{"formula": "Si2Te", "sg": "Cmcm", "xc": "r2SCAN+rVV10", "near-Fermi-level density of states (DOS, window half-width ≈ 0.2 eV) [states/eV per atom]": 0.087}
{"formula": "Pd4Se", "sg": "P-421c", "case": "-1% (001) biaxial strain", "xc": "DFT-r2SCAN", "lattice constant a [Å]": 5.219, "c lattice constant [Å]": 5.776, "mass density [g/cc]": 10.65, "mean nearest-neighbor separation [Å]": 2.456, "shortest Se–neighbor distance in the first coordination shell [Å]": 2.456, "d_max from Se to its first coordination shell [Å]": 2.519, "experiment": "unstrained Pd4Se (P-421c): a = 5.23, c = 5.646 Å, density = 10.74 g/cm³ (pycnometry)"}
{"formula": "Fe2Pd4CuPt", "sg": "Cmmm", "xc": "DFT-HSE06", "enthalpy of formation [eV per atom]": -0.34}
{"formula": "MnS2", "sg": "R-3m", "xc": "vdW-DF-cx", "calculated bandgap [eV]": 0.00, "experiment": "MnS2 (Pa-3): band gap = 2.0 eV (approximate value quoted from Zhou et al.)"}